DFT results

As4Ba3Bi (Immm), uniaxial strain ε = +1.5% along [001]
functional: HISS
remark: doubtful
mean density of states in a window of roughly ±0.2 eV centred on EF: 0.187 states/eV per atom

InSb3Te6 (R-3m), 17% unlike-species pairs, R-3m ordering
functional: r2SCAN+D3(BJ)
mean atomic volume: 32 Å3/atom

Hf2P4Pd4Ti (Pm)
functional: DFT (r2SCAN)
minimum distance from Ti to its nearest neighbors: 2.454 Å
largest Ti–ligand distance in the first coordination shell: 3.049 Å

Co4Fe3Sn2 (P-3m1)
functional: optB86b-vdW
total magnetic moment per atom: 1.5 μB/atom

MoTiV4 (Cmmm)
functional: DFT (PBEsol)
Debye temperature from elastic constants: 397.4 K

O6TaTiV (P42nm)
functional: DFT (r2SCAN)
total magnetic moment per atom: 0.2 μB/atom

Bi2BrClO2, two-dimensional crystal, biaxially strained in plane by +1%
functional: DFT (r2SCAN)
electron affinity χ: 4.8 eV

Si (Ia-3), +2.4% uniaxial strain along [001]
functional: DFT (LDA)
mean atomic volume: 18 Å3/atom
experimental value: unstrained Si (Ia-3): volume 18.26 Å³/atom (diffraction)

C4H6Se4 (P21/c)
functional: HSE06+D3(BJ)
remark: doubtful: the cell's symmetry or starting geometry may have kept it from a lower structure
mean atomic volume: 12 Å3/atom

AlC2N2V3 (P-6m2)
functional: PET-OMat-S (machine-learned potential)
elastic stiffness constant C11: 476.9 GPa
elastic stiffness constant C12: 121.6 GPa
elastic stiffness constant C13: 169.2 GPa
elastic stiffness constant C33: 691.9 GPa
elastic stiffness constant C44: -197.3 GPa

CsSbSn (P63mc)
functional: optPBE-vdW
lowest zone-center optical phonon frequency (negative if imaginary): 33.08 1/cm

Hf4InPt4Sb2Tl (I-4)
functional: r2SCAN+rVV10
remark: doubtful
electron effective mass: 0.74 m0

CoSi (C2/m)
functional: PET-OMAD-S (machine-learned potential)
mean atomic volume: 11 Å3/atom

CuO2Zn (P3m1)
functional: SevenNet-l3i5 (machine-learned potential)
lowest zone-center optical phonon frequency (negative if imaginary): 64.54 1/cm

Mg2Pt3Si (R-3m)
functional: DFT (PBEsol)
E_f: -0.8 eV per atom

S6Se4Sn3V2 (P3m1), uniaxial strain ε = +1% along [11-20]
functional: PBEsol+DMFT
maximum long-time d-shell magnetic moment in the paramagnetic phase: 1.023 μB
maximum short-time (τ = 0) d-shell moment: 1.971 μB
quasiparticle mass enhancement: 1.998

AgCo2SbTe4 (I-42m)
functional: DFT (PBEsol)
mean atomic volume: 27 Å3/atom

α-cesium perrhenate (I41/amd)
functional: r2SCAN0
calculated E_gap: 6.8 eV

manganese selenide (Cmcm)
functional: DFT (r2SCAN)
remark: not the ground state
mean atomic volume: 21 Å3/atom
experimental value: MnSe (P63mc): volume 24.70 Å³/atom (diffraction)

Al3Ta2 (Cmcm), P = 5 GPa
functional: DFT (PBEsol)
mean density of states in a window of roughly ±0.2 eV centred on EF: 0.568 states/eV per atom

CeCoGeH (P4/nmm), -2.4% equibiaxial strain in (110), other strain components zero
functional: CHGNet 0.3.0 (machine-learned potential)
remark: doubtful: it relaxed to a cell whose proportions differ from the given one's by over 8%
total energy per atom referenced to zero strain: 11.10 meV atom⁻¹
average in-plane stress (σxx + σyy)/2 (tensile > 0): -5.514 GPa

AsAu5Cr (P4/mmm)
functional: WC
remark: not the ground state
mean density of states in a window of roughly ±0.2 eV centred on EF: 0.507 states/eV per atom
spin polarisation of the electronic states near the Fermi level: 16.47 %
largest local magnetic moment (spin contribution): 3.633 μB

CuHfSn (P63/mmc)
functional: DFT (r2SCAN)
energy difference ΔE with respect to the P63mc phase: 13.25 meV atom⁻¹

Cl4I2Na2Sn (I4/mmm)
functional: DFT (PBEsol)
E_f: -1.1 eV per atom

RbS4Sc2Tl (P-6m2)
functional: BLYP
calculated E_gap: 1.5 eV

La2OsRu2Ni (C2/m)
functional: optB88-vdW
mean density of states in a window of roughly ±0.2 eV centred on EF: 0.705 states/eV per atom

K2MgPbI6 (Fm-3m)
functional: DFT (r2SCAN)
E_f: -1.3 eV per atom

C14H14N4O4 (P-1)
functional: r2SCAN+rVV10
remark: doubtful
electron effective mass: 3.46 m0

Co3Fe (Pmmn)
functional: hybrid DFT (HSE06)
remark: doubtful: it includes the strain energy of another functional's geometry
E_f: 0.0 eV per atom

AsBaNa (P-62m)
functional: SevenNet-0 (machine-learned potential)
remark: without LO-TO splitting
maximum zone-center phonon frequency (no LO-TO splitting): 155 1/cm

GaMgO4Sc (R3m)
functional: DFT (PBEsol)
mean atomic volume: 11 Å3/atom

YCu2Sb (P63/mmc)
functional: DFT (r2SCAN)
density ρ: 7.484 g/cm^3
mean nearest-neighbor separation: 2.674 Å
lattice parameter a: 4.405 Å
c-axis lattice parameter: 8.921 Å
average distance from the Cu site to its 11 nearest neighbors: 2.904 Å